Computed values

Ca3SiO in Pnma, under uniaxial strain of -1.5% in the [100] direction by hybrid DFT (HSE06) => calculated energy band gap 0.6 eV; vs measured: unstrained Ca3SiO (Pnma): band gap 0.87 eV (powder, diffuse reflectance)
CaMgGe in P-62m by DFT-LDA => Hill-averaged shear modulus G_H 46.44 GPa, isotropic Young's modulus in the Voigt–Reuss–Hill (VRH) scheme 108.7 GPa, elastic stiffness coefficient c11 113.0 GPa, elastic stiffness coefficient c12 22.72 GPa, elastic stiffness coefficient c13 27.72 GPa, elastic stiffness coefficient c33 111.0 GPa
InGe2 in I4/mmm by MACE-MPA-0 (machine-learned potential) (remark: doubtful: it relaxed to a cell whose proportions differ from the given one's by over 8%) => elastic stiffness coefficient c11 40.55 GPa, elastic stiffness coefficient c12 48.06 GPa, elastic stiffness coefficient c13 42.15 GPa, elastic stiffness coefficient c33 46.17 GPa, elastic stiffness coefficient c44 3.13 GPa
BaBiO3 in Pm-3m, at 2 GPa by DFT (PBEsol) => spectral reflectance at 589 nm 5.496 %, index of refraction at 589 nm 1.597, imaginary refractive index (589 nm) 0.125, index of refraction at 193 nm 2.362, imaginary refractive index (193 nm) 1.278
Ru8Si in I4/mmm by hybrid DFT (HSE06) => density of states within about 0.2 eV of the Fermi energy 0.615 states/eV per atom
calcium zirconate in P4/mbm by DFT (r2SCAN) => median optical transition energy E_med 8.465 eV
Cu4Zn3 in Immm, at 5 gigapascals by HISS => calculated energy band gap 0.0 eV
TaTiAlMo5 in I4mm by PET-OMat-S (machine-learned potential) => volume per atom 16 Å3/atom
calcium oxide by TM => volume per atom 14 Å3/atom; vs measured: volume 13.95 Å³/atom (298 K, diffraction)
MnNi6Mg in P-6m2 by PBEsol+DMFT => largest local d moment surviving at long times in the paramagnet 3.442 Bohr magnetons, largest instantaneous d-shell moment m_inst 3.624 Bohr magnetons
Au3In in Pmmn by DFT (r2SCAN) => volume per atom 18 Å3/atom; vs measured: volume 17.98 Å³/atom (diffraction)
Ti3InN in Pm-3m, under uniaxial strain of -0.8% in the [001] direction by DFT (r2SCAN) => density ρ 6.144 g/cm3, average nearest-neighbor distance 2.264 Å, shortest In nearest-neighbour distance 2.957 Å, maximum distance from In to its first-shell neighbors 2.977 Å, strain averaged over the two transverse directions 0.531 %; vs measured: unstrained Ti3InN (cubic, Pm-3m): density 6.15 g/cm³ (X-ray density)
Mo3Ir4Co in Cmm2 by DFT (r2SCAN) => K_0 311 GPa
CsBiSSe in R3m, +1.6% biaxial strain in the (0001) plane by DD-r2SCANH => calculated energy band gap 1.9 eV
RhNiZnGa in F-43m, +3.6% biaxial strain in the (110) plane by SCAN => volume per atom 13 Å3/atom
strontium manganite in R-3c, in the ferromagnetic phase by DFT (PBEsol) => volume per atom 11 Å3/atom; vs measured: SrMnO3 (P63/mmc): volume 11.64 Å³/atom (diffraction)
Sr2SiGeH12 in R-3m, +2.4% biaxial strain in the (0001) plane by GLLB-SC => electron band mass 0.36 m_e
CuGaSiTe4 in I-4, same cell size and shape as CuInSiTe4 by hybrid DFT (HSE06) => average nearest-neighbor distance 2.577 Å, ⟨d⟩ from the Ga site to its 4 NNs 2.678 Å
Hf2Co3Si in P6_3/mmc by optB86b-vdW => calculated energy band gap 0.0 eV
PbLa2Nb2O9 in I4/mmm by rMS-RPBEl => hole effective mass (harmonic mean over directions) 0.936 m_e
beta-tungsten, under uniaxial strain of -1% in the [111] direction by DFT (PBEsol) => strain energy E_s 1.758 meV per atom, uniaxial stress σ (positive in tension) -3.019 GPa
Mg2Be2S3Te in Pmmm by TM => volume per atom 17 Å3/atom
KCaPO4 in P2_1/c by DFT (r2SCAN) => frequency of the lowest Γ-point optical mode (negative values denote imaginary frequencies) 36.08 cm-1
HfAuZn4 in P6/mmm by DFT (r2SCAN) => calculated energy band gap 0.0 eV